Calculated properties

When YbS (Fm-3m) is measured, the zone-centre TO phonon is 199 cm⁻¹ (IR).
Task: estimate the SCAN result for rock-salt ytterbium monosulfide in Fm-3m (remark: without LO-TO splitting).
Answer: highest phonon wavenumber at q = 0 (without LO–TO splitting) 232 1/cm

When ReCl3 (R-3m) is measured, a = 10.33, c = 20.36 Å (diffraction).
Q: What does r2SCAN give for ReCl3 (rhenium trichloride) in R-3m?
A: The unit-cell edge length a is 10.265 Å and the c lattice constant is 21.794 Å.

In experiments on CoTa2O6 (P42/mnm), the volume is 11.43 Å³/atom (diffraction).
Task: estimate the HSEsol result for CoTa2O6 in P42/mnm.
Answer: mean atomic volume 11 Å³ per atom

When ThN (Fm-3m) is measured, a = 5.167 Å (rocksalt).
Task: estimate the MS2 result for NaCl-type thorium mononitride.
Answer: unit-cell edge length a 5.130 Å